Simulation summary

At the HSE06 level, Li2RuO3 (C2/c, No. 15) (C2-ordered, unlike-pair fraction 56%) shows a maximum local spin moment of 1.574 Bohr magnetons.
At the HSE06 level, orthorhombic inverse perovskite Ca3SiO (Pnma, No. 62) shows an atomic volume of 21 A^3/atom. Experiment gives it a volume of 20.98 Å³/atom (diffraction).
At the PBEsol level, HfVSi (P4/nmm, No. 129) shows an elastic modulus C33 of 355.3 GPa, an elastic modulus C44 of 115.1 GPa and a Poisson's ratio (Voigt–Reuss–Hill average) of 0.335.
According to SOGGA11, YFeC2 (Amm2, No. 38) has a calculated band gap Eg of 0.0 eV.
According to rev-vdW-DF2, Nb3TeS5 (P31m, No. 157) has a DOS within ~0.2 eV of EF of 0.589 states/eV per atom.
At the PBEsol level, Mg3Ni2In2 (R-3m, No. 166) shows a bulk elastic modulus of 76 GPa.
At the HSE06 level, Cd5MgSTe5 (Pmm2, No. 25) shows a strong-absorption onset (α = 10 μm⁻¹) of 3.066 eV, a R(589 nm) of 22.43 %, a refractive index at 589 nm of 2.786, an extinction coefficient k at 589 nm of 0.181, a refractive index at 193 nm of 1.876 and an extinction coefficient k at 193 nm of 1.848.
According to PBEsol, ordered Hg0.25Cd0.75S (R3m, No. 160) (at the lattice parameters of HgZn3S4) has a nearest-neighbor distance averaged over all atoms of 2.370 Å and a mean distance between the cadmium site and the 4 closest atoms of 2.372 Å.
At the LDA level, InAl2P3 (C2/m, No. 12) (at p = 1.5 GPa) (remark: doubtful) shows a conduction-band effective mass of 0.22 m₀.
At the r²SCAN+SOC level, ordered Ta2.5Nb1.5N3 (C2/m, No. 12) shows a DOS within ~0.4 eV of EF of 0.329 states/eV per atom.
According to PBEsol, RhCuAl6 (P-6m2, No. 187) has a DOS within ~0.2 eV of EF of 0.348 states/eV per atom.
According to r2SCAN, CaPbSn2O6 (Fm-3m) has a calculated Eg^dir of 2.402 eV.
At the HSE06 level, Nb2Al (I4/mmm, No. 139) (at the lattice parameters of Nb2In) shows a calculated band gap Eg of 0.0 eV. Measurements on unstrained Nb2Al (phase not stated) find a band gap of 0 eV (metallic, no gap).
At the HISS level, SnO2 (C2/m, No. 12) shows a calculated Eg^dir of 4.680 eV. Experimentally, SnO2 (P42/mnm) has a band gap of 3.5 eV (n-type electrode).
At the HSE06 level, 6H-SiC (P63mc) (started as P63mc) shows a calculated Eg^dir of 4.152 eV. As measured, SiC (3C, F-43m) has a smallest direct gap of 5.8 eV (X5v-X1c critical point transition, assigned with band calculation, reflectivity).
According to rigid-ion Morse (force field), Sc2O3 (Pbca, No. 61) (+2.4% biaxial strain parallel to (100)) has an E_strain of 13.78 meV atom⁻¹ and an average of the two in-plane principal stresses (tension taken as positive) of 7.641 GPa.
According to r²SCAN0, delafossite CuAlO2 (R-3m, No. 166) (-1% [0001] uniaxial strain) has a calculated Eg^dir of 4.991 eV.
According to LDA, ordered Cd0.2Hg0.8Te (I-4, No. 82) has a lowest optical-branch frequency at the BZ center (negative for an imaginary mode) of 32.62 cm-1.
According to PBEsol, Ag2InSbSe4 (C2, No. 5) has an atomic volume of 29 A^3/atom.
At the WC level, MnTcF6 (Fm-3m, No. 225) (spin polarisation off) (remark: doubtful: it includes the strain energy of another functional's geometry) shows a total energy relative to the ferromagnetically initialized calculation of 3076 meV per Mn atom.
At the optB88-vdW level, Ir8Li3MgGe4 (I4/mmm) shows a calculated band gap Eg of 0.0 eV.
According to TM, YIn2Ga2N5 (Immm, No. 71) has a calculated Eg^dir of 0.660 eV.
At the PET-MAD-S 1.6 (machine-learned potential) level, CuZnGa2 (Cmcm, No. 63) shows a formation energy per atom of 0.0 eV/atom.
At the PET-MAD-S 1.6 (machine-learned potential) level, Cu2ZnSiTe4 (Ama2) shows an atomic volume of 27 A^3/atom.